DFT results

fergusonite yttrium tantalate in #15, +3% axial strain in the [100] direction; DFT-HSE06; average volume per atom: 12 Å³/atom; vs observed: unstrained YTaO4 (P2/c): volume 12.22 Å³/atom (diffraction)
CaAg2In in Fm-3m; vdW-DF-cx; average volume per atom: 21 Å³/atom
trigonal dititanium carbide (Ti2C) in #164; LAK; average volume per atom: 14 Å³/atom
tetragonal Cu2As in #129; DFT-PBEsol; average volume per atom: 14 Å³/atom; vs observed: volume 14.21 Å³/atom (diffraction)
tetragonal SrRu2GeAs in #107; DFT (LDA); average volume per atom: 18 Å³/atom
orthorhombic LaGaAl3 in #42; DFT-PBEsol; average volume per atom: 20 Å³/atom
NaAgS in F-43m; DFT (LDA); average volume per atom: 19 Å³/atom
orthorhombic TaNb2 in #63; DFT-PBEsol; average volume per atom: 18 Å³/atom
hexagonal LiSrP in #187, (11-20) in-plane biaxial strain of -1.2%; DFT-HSE06; average volume per atom: 22 Å³/atom
tetragonal Al2GeS in #122; SevenNet-l3i5 (machine-learned potential); average volume per atom: 23 Å³/atom
BaSrCaSiCl2 in Imm2; DFT-r2SCAN; average volume per atom: 32 Å³/atom
rhombohedral ordered Mg0.75Zn0.25Ge2 in #166; DFT-HSE06; average volume per atom: 21 Å³/atom
triclinic In5GaAl2O12 in #1; DFT-PBEsol; average volume per atom: 11 Å³/atom
SrGeP2O8 in C2/m; DFT (LDA); average volume per atom: 12 Å³/atom; vs observed: SrGeP2O8 (C2/c): volume 12.17 Å³/atom (293 K, diffraction)
rhombohedral CaCdO2 in #166; PET-OMAD-S (machine-learned potential); average volume per atom: 13 Å³/atom
monoclinic ordered Si0.25Ge0.75N in #6; DFT-r2SCAN; average volume per atom: 14 Å³/atom
rhombohedral Ba3ZnO4 in #167; DFT-PBEsol; average volume per atom: 18 Å³/atom
GaBr2I in P63/mmc, -1% biaxial strain in the (11-20) plane; DFT-r2SCAN; average volume per atom: 41 Å³/atom
rhombohedral Ni3Sn2Pb in #155; r²SCAN+rVV10; average volume per atom: 17 Å³/atom
layered LiMoO2 in R-3m, at 6 GPa; PET-OMat-S (machine-learned potential); average volume per atom: 9 Å³/atom
tetragonal CaAuSi in #129; MACE-MPA-0 (machine-learned potential); average volume per atom: 22 Å³/atom
trigonal Ga4N3As in #156; GFN1-xTB (tight binding); average volume per atom: 16 Å³/atom
aluminum arsenide (AlAs), -1.5% axial strain in the [110] direction; LAK; average volume per atom: 23 Å³/atom; vs observed: unstrained AlAs (F-43m): volume 22.67 Å³/atom (diffraction)
tetragonal TaMo4 in #87; HSEsol; average volume per atom: 16 Å³/atom
MnPd2 in Immm; DFT-PBEsol (remark: not the ground state); average volume per atom: 14 Å³/atom
α-quartz germanium dioxide, (0001) in-plane biaxial strain of +3%; r²SCAN+D3(BJ); average volume per atom: 14 Å³/atom; vs observed: unstrained GeO2 (P3121): volume 13.54 Å³/atom (298 K, diffraction)
tetragonal CsNaOsO4 in #82; MACE-MPA-0 (machine-learned potential); average volume per atom: 24 Å³/atom
hexagonal LiSnAs in #186; PET-MAD-S 1.6 (machine-learned potential); average volume per atom: 23 Å³/atom
SnBr2 in C2/m; DFT (LDA); average volume per atom: 29 Å³/atom
rhombohedral Sr3Zn3Bi2AsH3 in #146; DFT-PBEsol; average volume per atom: 20 Å³/atom
orthorhombic YSc2InN4 in #65, (001) in-plane biaxial strain of +0.5%; sX-LDA; average volume per atom: 12 Å³/atom
scheelite-type SrMoO4 in I41/a; DFT-r2SCAN; average volume per atom: 15 Å³/atom; vs observed: volume 14.64 Å³/atom (298 K, diffraction)